Simulation summary

PET-MAD-S 1.6 (machine-learned potential) predicts that Zn2SSe (Pmc21) has a mean atomic volume of 21.2 Å³ per atom. Experimentally, AuCa2N (Cmcm) has a volume of 19.89 Å³/atom (diffraction). PBEsol+D3 predicts that AuCa2N (Cmcm) has a mean atomic volume of 18.8 Å³ per atom. LDA gives RuGe (Pm-3m) a mean atomic volume of 13.4 Å³ per atom. SevenNet-0 (machine-learned potential) gives MgZnHfSnO6 (R3) a mean atomic volume of 11.7 Å³ per atom. PBEsol predicts that InGaNAs (P3m1) has a mean atomic volume of 18.7 Å³ per atom. PET-OMat-S+D3(BJ) (machine-learned potential) predicts that ordered In0.5Ga0.5Se (P3m1) has a mean atomic volume of 26.8 Å³ per atom. PET-OMat-S (machine-learned potential) gives Sn2HgAu9 (C2) a mean atomic volume of 19.4 Å³ per atom. r²SCAN+D3(BJ) predicts that MoPI (P6_3mc) has a mean atomic volume of 20.8 Å³ per atom. PET-MAD-S 1.6 (machine-learned potential) gives In4Ga2PNAs4 (C222) a mean atomic volume of 23.6 Å³ per atom. PET-OMat-S (machine-learned potential) predicts that PdPtGeSi (Pmn2_1) has a mean atomic volume of 16.0 Å³ per atom. r2SCAN gives Ga4Al4SiGe3O20 (P1) a mean atomic volume of 11.6 Å³ per atom. rev-vdW-DF2 gives GeBiSbTe4 (Cm) a mean atomic volume of 32.1 Å³ per atom. In experiments on HfCl4 (P2/c), the volume is 27.35 Å³/atom (diffraction). PBE+D3(BJ) gives HfCl4 (P2/c) a mean atomic volume of 27.3 Å³ per atom. Experiment gives InN (P63mc) a volume of 15.39 Å³/atom (diffraction). PBE predicts that wurtzite InN (P63mc) has a mean atomic volume of 16.0 Å³ per atom. Measurements on PbTe (Fm-3m) find a volume of 29.18 Å³/atom (diffraction). PBEsol predicts that rock-salt PbTe (Fm-3m) has a mean atomic volume of 33.4 Å³ per atom. rev-vdW-DF2 gives PbC2O4 (P-1) a mean atomic volume of 13.2 Å³ per atom.